At the HSE06@PBE level, the 3C-carborundum(110) surface (H-passivated thin film, t = 9.3 Å) shows a computed E_gap of 2.99 eV. Measurements on bulk SiC (3C, F-43m) find a band gap of 2.2 eV (bulk).
At the HSE06 level, FeSi-type ruthenium monosilicide in P2_13 (remark: doubtful: the step to a band edge, which was taken from another method's bands, may not hold here) shows a computed E_gap of 0.66 eV. When it is measured, the band gap is 0.26 eV (electrical transport).
According to HSE06, the (111) facet of vacancy-ordered double perovskite cesium hexachlorotellurate(IV) in Fm-3m (film thickness 18.7 Å) has a computed E_gap of 3.64 eV. Measurements on bulk Cs2TeCl6 (Fm-3m) find an optical gap of 3.15 eV (powder, 300 K, UV-vis absorption).
At the GGA-PBEsol level, the PtCoOSe(11-20) surface in R3m (film thickness 6.1 Å) (remark: doubtful: the gap is so narrow that the bands may be crossed or inverted) shows a computed E_gap of 0.03 eV.
According to LDA, a 2D sheet of BiSbTe3 in Cm (1 layer thick) has a computed E_gap of 0.84 eV.
At the GGA-PBE level, the (110) facet of stishovite (silicon(IV) oxide) (film thickness 5.9 Å) shows a computed E_gap of 4.17 eV. When bulk SiO2 (P42/mnm) is measured, the optical gap is 8.75 eV (single crystal, 290 K, optical absorption threshold).
According to GGA-PBEsol, L21 ZrCo2Sn has a computed E_gap of 0.00 eV.
According to PBE0@PBE, a 2D sheet of α-hafnium chloronitride (1 layer thick) has a computed E_gap of 4.04 eV. Experimentally, bulk HfNCl (β, R-3m) has a band gap of 3.5 eV (indirect, approximate).
According to HSE06, the ordered Cd0.5Hg0.5Te(11-20) surface in P3m1 (film thickness 6.9 Å) has a computed E_gap of 2.09 eV.
At the HSE06 level, a 2D sheet of ordered MoSe0.5Te1.5 in Pmn2_1 (1 layer thick) shows a computed E_gap of 1.64 eV.
At the GGA-PBEsol level, the RhCo(11-20) surface in P-6m2 (film thickness 6.5 Å) shows a computed E_gap of 0.00 eV.
At the HSEsol level, the InGa2As3(100) surface in Imm2 (film thickness 6.1 Å) shows a computed E_gap of 0.79 eV.
According to r²SCAN, the hexagonal diamond elemental tin(0001) surface (H-passivated thin film, t = 7.6 Å) has a computed E_gap of 0.43 eV. As measured, bulk Sn (α (gray tin), Fd-3m) has a band gap of 0.0 eV (zero-gap).
At the PBE+D4 level, the ordered Cd0.25Hg0.5Zn0.25S(010) surface in Cm (film thickness 4.1 Å) shows a computed E_gap of 1.73 eV.
At the LDA level, PbSi5 in P3m1 shows a computed E_gap of 0.00 eV.
According to GGA-PBE, the CoPtSi4(101) surface in P4/mmm (film thickness 9.6 Å) has a computed E_gap of 0.00 eV.